Calculated properties

Rb₂Fe₂Br₇ [P1] was studied in HSE06 hybrid DFT, where its calculated minimum direct energy gap equals 1.60 eV.
Within G₀W₀@r2SCAN, plus r2SCAN's shift by spin-orbit coupling, BaCuTeF [P4/nmm] (on the r2SCAN structure) is found to have a calculated minimum direct energy gap of 2.06 eV. When BaCuTeF (P4/nmm) is measured, the band gap is 2.3 eV.
Within G₀W₀@r2SCAN, BaV₂O₆·H₂O [P2₁2₁2₁] (on the r2SCAN structure) is found to have a calculated minimum direct energy gap of 5.42 eV.
K₂RhO₃ [P6₃/mcm] was studied in HSE06 hybrid DFT, where its calculated minimum direct energy gap equals 1.66 eV.
Within HSE06 hybrid DFT, KLiCuF₆ [C2/m] is found to have a calculated minimum direct energy gap of 0.92 eV.
Nb₂MoTe₄Se₂ [R3m] was studied in HSE06 hybrid DFT, where its calculated minimum direct energy gap equals 0.29 eV.
half-Heusler HoNiSb (on the r2SCAN structure) was studied in G₀W₀@HSE06 (remark: 4f levels left out), where its calculated minimum direct energy gap equals 1.58 eV.
Ag₂BeGeO₄ [I4̄] was studied in GW (G₀W₀@r2SCAN), where its calculated minimum direct energy gap equals 3.21 eV, its Z_VBM equals 0.76, its quasiparticle renormalization factor Z at the CBM equals 0.82, its bandgap calculated with spin–orbit coupling (SOC) equals 2.83 eV and its calculated min. direct gap (incl. SOC) equals 3.14 eV.